First-principles data

We ran SCAN on trigonal ordered Hg₀.₅Zn₀.₅Se₀.₅Te₀.₅(11-20) surface (No. 156) (10.8 Å film) and found that its VBM depth below vacuum is 5.52 eV.

We ran PBE0@PBE on a 2D slab of Ge₆Te₅S and found that its VBM depth below vacuum is 4.86 eV.

When a sheet of delta-GaSe (P63mc) (4 layers) is calculated with HSE06@PBE, the theoretical energy gap is 1.80 eV. As measured, GaSe (P63mc) has a band gap of 3.0 eV (film, 2 layers, 77 K, scanning tunnelling spectroscopy).

We ran LDA on a neutral Nb vacancy (site 4 of 4) in Nb6BC3 (C2) (30-atom cell, from the pure elements) (remark: doubtful: it includes the strain energy of another functional's geometry) and found that its E_form is 3.61 eV.

When Hf incorporated on the Ti sublattice in C54 TiSi₂ (No. 70) (1 in 12) is calculated with SevenNet-l3i5 (machine-learned potential), the substitutional energy is 0.16 eV.

We ran HSE06@PBE on In2AlGaP3As (Cm) and found that its theoretical energy gap is 1.50 eV.

We ran PET-MAD-S 1.6 (machine-learned potential) on Au3AlGa2Te6 (Cm) and found that its shear modulus (VRH average) is 14.66 GPa, its isotropic Young's modulus in the Voigt–Reuss–Hill (VRH) scheme is 40.02 GPa, its max. Γ phonon freq. (computed cell) is 320.1 cm⁻¹, its excess enthalpy over a mechanical mixture of R3m AuGaTe₂ and R3m AuAlTe₂ is -1.408 meV/atom, its Poisson's ratio (Hill) is 0.365 and its v_L (polycrystal) is 3.169 km/s.

When Ga incorporated on the Si sublattice in rhombohedral ordered CdGe₀.₅Si₀.₅O₃ (No. 146) (1 in 4) is calculated with HSE06, the theoretical widest DOS gap near the Fermi level E_F is 3.328 eV, the theoretical energy of the lowest unoccupied state relative to the highest occupied state is 0.000 eV, the net μ_spin per cell is 1 μ_B and the largest atomic spin magnetic moment is 0.106 μ_B.

We ran PET-OMat-S (machine-learned potential) on Zn incorporated on the Ir sublattice in CrB-type IrTh (1 in 12) and found that its substitutional energy is 1.43 eV.

We ran PBE+D4 on B2 KCl(110) surface (No. 221) (8.1 Å film) and found that its E_vac − E_CBM is 1.40 eV. Measurements on KCl (Fm-3m) find an electron affinity of 0.413 eV.

We ran PET-OMat-S (machine-learned potential) on hexagonal AuLi₂P (No. 194) and found that its volume per atom is 15.4 Å3/atom.

We ran PBEsol on the (100) surface of Sc2InN3 (P21/m) (16.6 Å film) and found that its surface formation energy is 2.50 J m⁻².

We ran PBEsol on rhombohedral Tl₃AsSe₃ (No. 160) and found that its a-axis lattice constant is 9.734 angstrom, its c-axis length is 7.071 angstrom, its density is 7.942 g/cm^3, its nearest-neighbor distance averaged over all atoms is 2.712 angstrom and its minimum distance between any two atoms is 2.416 angstrom. In the lab, it shows a = 9.87, c = 7.094 Å (single crystal) and a density of 7.83 g/cm³.

When vanadium incorporated on the Sn sublattice in trigonal SnHfSe₄ (No. 164) (1 in 4) is calculated with PBE+D3(BJ) (remark: doubtful), the substitutional energy is -0.17 eV.

When hexagonal Ti₆BGaSi (No. 174) is calculated with PBEsol, the volume per atom is 14.6 Å3/atom.

We ran PBE+D3(BJ) on rocksalt SnP and found that its volume per atom is 21.0 Å3/atom.

When the (010) surface of TiTaAl4 (Amm2) (3.9 Å film) is calculated with PBEsol, the surface formation energy is 2.00 J m⁻².

When orthorhombic ordered Ga₀.₈Al₀.₂As(100) surface (No. 44) (6.0 Å film) is calculated with PBE, the theoretical energy gap is 0.22 eV. Experimentally, Ga0.8Al0.2As (alloy, F-43m) has a band gap of 1.76 eV (film, low temperature, -400 mV bias, photocurrent onset).

We ran MACE-MPA-0+D3(BJ) (machine-learned potential) on reidite (ZrSiO₄) (No. 88) and found that its volume per atom is 10.1 Å3/atom. Experimentally, it has a volume of 9.81 Å³/atom (diffraction).

When VO₂(R) is calculated with PBE, the density of electronic states g(E) within roughly 0.4 eV on either side of the Fermi level is 0.545 states/eV per atom, the spin polarization near the Fermi level is 85.41 % and the largest atomic spin magnetic moment is 1.051 μ_B.

We ran MACE-MPA-0 (machine-learned potential) on orthorhombic SnInPt (No. 59) and found that its formation energy is -0.50 eV atom⁻¹.

When tetragonal Co₂SrAs₂(101) surface (No. 139) (3.8 Å film) is calculated with PBE, the surface formation energy is 0.89 J m⁻².

We ran PBE on a neutral Mg vacancy defect in rhombohedral MgGaInO₄ (No. 160) (28-atom cell) and found that its average outward relaxation of the first-neighbor shell around the defect is 0.157 angstrom and its largest displacement of a host atom is 0.182 angstrom.

When trigonal Te(0001) surface (No. 152) (21.8 Å film) is calculated with LDA (remark: doubtful: it includes the strain energy of another functional's geometry), the surface formation energy is 0.50 J m⁻².

When the (110) surface of Heusler FeCo2In (Fm-3m) (4.2 Å film) is calculated with PBE, the total magnetic moment per atom is 1.36 Bohr magnetons per atom.

We ran PBEsol on rhombohedral PdCo₃Si₄ (No. 146) (remark: doubtful: the average over energy may be far from the value at the Fermi level itself, and can even change the other way) and found that its density of electronic states g(E) within roughly 0.4 eV on either side of the Fermi level is 0.351 states/eV per atom.

When Se incorporated on the N sublattice (site 2 of 4) in rhombohedral HfTi₄CN₄ (No. 160) (8.33% Se) is calculated with PBE, the a-axis lattice constant is 3.126 angstrom, the c-axis length is 38.02 angstrom, the mean dopant-site bond length (CN = 6) is 2.478 angstrom and the atomic volume change ΔΩ/Ω_0 is 5.409 %.

When a neutral Ti interstitial in monoclinic ordered Zr₀.₂₅Ti₀.₇₅O₂ (No. 6) (24-atom cell) is calculated with r²SCAN (remark: doubtful), the largest atomic spin magnetic moment is 0.684 μ_B.

We ran PBE on a neutral As vacancy defect (6-fold site) in monoclinic WAs₂ (No. 12) (36-atom cell) and found that its density of electronic states g(E) within roughly 0.4 eV on either side of the Fermi level is 0.479 states/eV per atom.

When tetragonal SiO₂(100) surface (No. 141) (7.0 Å film) is calculated with LDA, the E_vac − E_CBM is 2.98 eV. As measured, SiO2 (amorphous) has an electron affinity of 0.9 eV (300 K, approximate).

We ran PET-OMat-S (machine-learned potential) on Si incorporated on the Ga sublattice in cubic Ga₄AsN₃ (No. 215) (1 in 16) and found that its substitutional energy is -0.64 eV.

When a neutral Br vacancy defect in tetragonal AgCuBr₂ (No. 115) (32-atom cell, from the pure elements) is calculated with r2SCAN+D3(BJ)-ATM, the E_form is 2.25 eV.